Ca3AlNSb2 (space group Immm)
functional: PBEsol
volume per atom: 22 Å³/atom

Ru3Ir2Ni2 (space group R-3m), (10-10) biaxial strain, ε = +2%
functional: r2SCAN
volume per atom: 13 Å³/atom

Sc3Ni2Cu (space group P-3m1)
functional: PBEsol
volume per atom: 16 Å³/atom

IrNi6Cu (space group P4/mmm)
functional: r2SCAN
volume per atom: 11 Å³/atom

TiTaMo4 (space group F-43m)
functional: SevenNet-0 (machine-learned potential)
volume per atom: 17 Å³/atom

V4Mo3Fe (space group P4/mmm)
functional: r2SCAN
remark: doubtful
volume per atom: 14 Å³/atom

C18H16N2O4 (space group P-1), at 4.5 GPa
functional: r2SCAN+D3(BJ)
volume per atom: 8 Å³/atom
measured: C18H16N2O4 (P-1) at ambient pressure: volume = 9.92 Å³/atom (293 K, diffraction)

PZT 50/50 (Pb2ZrTiO6) (space group Pmm2), (001) biaxial strain, ε = -1.5%
functional: PBEsol
volume per atom: 14 Å³/atom